{"formula": "Pt10Tl2AsP", "sg": "Pmmm, no. 47", "xc": "GGA-PBEsol", "formation energy per atom [eV per atom]": -0.20}
{"formula": "double perovskite barium nickel tungstate", "xc": "mBJ", "calculated band gap E_g [eV]": 3.46, "lab value": "band gap 3.2 eV (powder, UV-visible diffuse reflectance)"}
{"formula": "La2TaNbO8", "sg": "P2", "case": "on the lattice of Lu2TaNbO8", "xc": "GGA-PBEsol", "CBM effective mass [m0]": 1.77}
{"formula": "SnPtSe4", "sg": "P-3m1, no. 164", "case": "-1.5% biaxial (0001) strain at constant perpendicular cell length", "xc": "r²SCAN", "calculated band gap E_g [eV]": 0.00}